orthorhombic Cl<sub>2</sub>I<sub>2</sub>Zr [Cmmm, no. 65] by DFT (PBE) -> mean atomic volume 42.3 Å³ per atom
LaSbOTe2 [R-3m] by r²SCAN+rVV10 -> mean atomic volume 27.7 Å³ per atom
orthorhombic LiCoRhO4 [Imma, no. 74] by r2SCAN meta-GGA -> mean atomic volume 9.9 Å³ per atom
monoclinic Au<sub>4</sub>Ga<sub>4</sub>U<sub>3</sub> [C2/m, no. 12] by r2SCAN meta-GGA -> mean atomic volume 20.9 Å³ per atom
hexagonal Ag<sub>4</sub>Na<sub>2</sub>SSe<sub>2</sub> [P-6m2, no. 187] by r2SCAN meta-GGA -> mean atomic volume 22.2 Å³ per atom
tetragonal FeGa<sub>8</sub>Lu<sub>2</sub> [P4/mmm, no. 123] by r2SCAN meta-GGA -> mean atomic volume 17.2 Å³ per atom
tetragonal AuCsNa<sub>2</sub>S<sub>2</sub> [I4mm, no. 107] by HSE06 hybrid DFT -> mean atomic volume 30.2 Å³ per atom
monoclinic FeNa<sub>4</sub>O<sub>8</sub>Tl<sub>3</sub> [C2/m, no. 12] by r²SCAN+U -> mean atomic volume 12.8 Å³ per atom
cubic Ag<sub>2</sub>Br<sub>4</sub>Hg [Fd-3m, no. 227] by r²SCAN+rVV10 -> mean atomic volume 28.3 Å³ per atom
tetragonal Al<sub>2</sub>CdTe<sub>4</sub> [I-42m, no. 121] by r²SCAN+rVV10 -> mean atomic volume 32.0 Å³ per atom
Gd2MgMnO6 [P21/c] by DFT (PBE) -> mean atomic volume 11.4 Å³ per atom
monoclinic LiP [P2<sub>1</sub>/c, no. 14] by r2SCAN meta-GGA -> mean atomic volume 15.7 Å³ per atom; vs experiment: volume = 15.58 Å³/atom (diffraction)
bromellite (BeO) by BEEF-vdW -> mean atomic volume 7.1 Å³ per atom; vs experiment: volume = 6.90 Å³/atom (diffraction)
monoclinic Cl<sub>3</sub>H<sub>4</sub>NNb [P2<sub>1</sub>/m, no. 11] by r²SCAN+rVV10 -> mean atomic volume 14.1 Å³ per atom
rhombohedral Bi<sub>2</sub>Se<sub>3</sub> by r²SCAN+D4 -> mean atomic volume 29.4 Å³ per atom; vs experiment: volume = 28.38 Å³/atom (diffraction)
ScZrNi [Fmmm] by r2SCAN meta-GGA -> mean atomic volume 18.4 Å³ per atom
rhombohedral Co<sub>2</sub>Cr<sub>3</sub>MoO<sub>8</sub> [R-3m, no. 166] by r2SCAN meta-GGA -> mean atomic volume 10.6 Å³ per atom
monoclinic Br<sub>4</sub>I<sub>8</sub>Sc<sub>2</sub>Sn<sub>3</sub> [P2, no. 3] by r²SCAN+rVV10 -> mean atomic volume 38.5 Å³ per atom
orthorhombic AlCa<sub>3</sub>P<sub>3</sub> [Pnma, no. 62] by r²SCAN+rVV10 -> mean atomic volume 22.5 Å³ per atom
VO [C2/m] by r²SCAN+U -> mean atomic volume 10.7 Å³ per atom; vs experiment: VO (Fm-3m): volume = 8.74 Å³/atom (diffraction)
tetragonal Al<sub>3</sub>CaLiN<sub>4</sub> [I4<sub>1</sub>/a, no. 88] by r²SCAN+rVV10 -> mean atomic volume 11.0 Å³ per atom; vs experiment: volume = 11.13 Å³/atom (293 K, diffraction)
rhombohedral CoH<sub>7</sub>Mn<sub>2</sub> [R-3m, no. 166] by r2SCAN meta-GGA -> mean atomic volume 8.4 Å³ per atom
rhombohedral Li<sub>3</sub>P<sub>7</sub> [R3c, no. 161] by r2SCAN meta-GGA -> mean atomic volume 23.5 Å³ per atom
cubic Br<sub>3</sub>CaCs by DFT (PBE) -> mean atomic volume 38.4 Å³ per atom